wurtzite AsGa, (0001)-plane biaxial strain: +2.4% | Tersoff (force field) | volume 23.3 Å3/atom [expt.: unstrained AsGa (F-43m): volume 22.59 Å³/atom (diffraction)]